rev-vdW-DF2 predicts that ZrTiMoPd (F-43m) has a calculated band gap of 0.00 eV.

r2SCAN+SOC predicts that ordered BaScAs0.5P0.5 (Imma) has a formation energy of -1.11 eV per atom.

HISS predicts that Ni2PdO4 (Cmmm) has a calculated band gap of 4.23 eV.

DFT (PBEsol) predicts that Fr2CsI3Cl6 (C2/m) has a mean electron effective mass of 0.75 electron masses.

hybrid DFT (HSE06) gives Fr2NbOF5 (I4mm) (-4.5% uniaxial strain along [100], other dimensions held) a calculated smallest direct gap of 6.204 eV.

DFT (PBEsol) predicts that strontium arsenide (P-3m1) (remark: doubtful) has a mean electronic relative permittivity of 8.858, a mean lattice thermal conductivity at 300 K of 1.771 W/(m K), a lattice thermal conductivity across the c axis at 300 K of 1.765 W/(m K), a lattice thermal conductivity along the c axis at 300 K of 1.785 W/(m K), a mean lattice thermal conductivity at 300 K with a single isotope of each element of 1.772 W/(m K) and a long-wavelength refractive index (mean over directions) of 2.976.

DFT (PBEsol) predicts that anhydrite (calcium sulfate) (Cmcm) (+0.8% [100] uniaxial strain) has a calculated smallest direct gap of 6.557 eV.

DFT (PBEsol) predicts that vacancy-ordered double perovskite cesium titanium bromide has a formation energy of -1.69 eV per atom. In experiments on Cs2TiBr6 (Fm-3m), the formation enthalpy is -1553 kJ/mol.

hybrid DFT (HSE06) gives Au3SbSe4 (I-42m) a formation energy of 0.01 eV per atom.

DFT (PBEsol) gives double perovskite strontium aluminum tantalate a lowest optical phonon at the zone centre (negative if imaginary) of -48.99 cm⁻¹.

OFR2 predicts that CdLa3O (Pm-3m) (-1% [110] uniaxial strain) has a volume of 25.3 Å³ per atom.

GAM gives AgAuInBS4 (I-4) a formation energy of -0.17 eV per atom.

hybrid DFT (HSE06) gives SrRh2B2N (I4/mmm) a density of states within about 0.2 eV of the Fermi level of 0.138 states/eV per atom, a shear modulus (Hill average) of 71.88 GPa, a Young's modulus (Hill average) of 191.4 GPa, an elastic constant C11 of 234.7 GPa, an elastic constant C12 of 190.5 GPa and an elastic constant C13 of 125.0 GPa.

DFT (r2SCAN) gives CaTaO3 (R3c) a density of states within about 0.2 eV of the Fermi level of 0.304 states/eV per atom.

DFT (PBEsol) gives CaIn2PbBr6 (R3) (-1.5% [0001] uniaxial strain) an energy relative to the unstrained cell of 0.209 meV/atom and a uniaxial stress, positive in tension of -0.125 GPa.

DFT (r2SCAN) gives ordered Sn0.2Ge0.8 (R3m) (-0.8% [0001] uniaxial strain) a calculated band gap of 0.00 eV.

hybrid DFT (HSE06) gives Heusler TaRu2Al (Fm-3m) (remark: doubtful) a calculated band gap of 0.45 eV.

DFT (PBEsol) gives iridarsenite (iridium diarsenide) (P21/c) a volume of 17.5 Å³ per atom. Measurements on it find a volume of 17.34 Å³/atom (diffraction).

PET-MAD-S 1.6 (machine-learned potential) gives Al3As2Sb (P3m1) (under an applied pressure of 1 GPa) a volume of 24.7 Å³ per atom.

DFT (r2SCAN) gives cadmium cyanamide (R-3m) (+4.5% [0001]/[11-20] shear strain) an energy relative to the unstrained cell of 0.936 meV/atom and a shear stress of 0.485 GPa.

optB88-vdW gives ordered BaGe0.5Si0.5N2 (I-4) a formation energy of -1.10 eV per atom.

mBEEF gives W5MoAl2 (P-4m2) a formation energy of -0.12 eV per atom.

TPSS predicts that Ta2NbRu (Fm-3m) has a volume of 16.6 Å³ per atom.

hybrid DFT (HSE06) predicts that RaPbSO6 (P312) has a calculated band gap of 2.83 eV.

N12 gives niobium diarsenide (C2/m) (+3% isotropic strain within the (100) plane) (remark: without LO-TO splitting) a highest zone-center phonon frequency of 292 cm⁻¹. Measurements on unstrained NbAs2 (monoclinic, C2/m) find a highest zone-centre phonon of 300 cm⁻¹ (single crystal, 10 K, polarized Raman scattering).

GFN1-xTB (tight binding) predicts that GaB3N4 (Pm) has a lowest optical phonon at the zone centre (negative if imaginary) of 155.8 cm⁻¹.

DFT (r2SCAN) predicts that BaAu2Si2 (Fmmm) has a density of states within about 0.4 eV of the Fermi level of 0.361 states/eV per atom and a highest zone-centre vibration of the computed cell of 296.2 cm⁻¹.

DFT (LDA) predicts that Li2CaOS (P4/mmm) has a mean electron effective mass of 0.41 electron masses.

hybrid DFT (HSE06) predicts that AgZnAlS3 (Cm) has a volume of 20.9 Å³ per atom.

GFN1-xTB (tight binding) predicts that MoSSe (Cm) (remark: doubtful: it relaxed to a cell whose proportions differ from the given one's by over 8%) has a lowest optical phonon at the zone centre (negative if imaginary) of 94.91 cm⁻¹.

DFT (r2SCAN) gives Ta2V2CN3 (Pm) an electron-phonon coupling constant λ of 0.382 and an electrons' mean free path at 300 K of 3.912 nm.

hybrid DFT (HSE06) predicts that Y2IrAuC (P4/mmm) has a density of states within about 0.2 eV of the Fermi level of 0.259 states/eV per atom, a shear modulus (Hill average) of 63.94 GPa, a Young's modulus (Hill average) of 164.8 GPa, an elastic constant C11 of 217.7 GPa, an elastic constant C12 of 45.28 GPa and an elastic constant C13 of 60.90 GPa.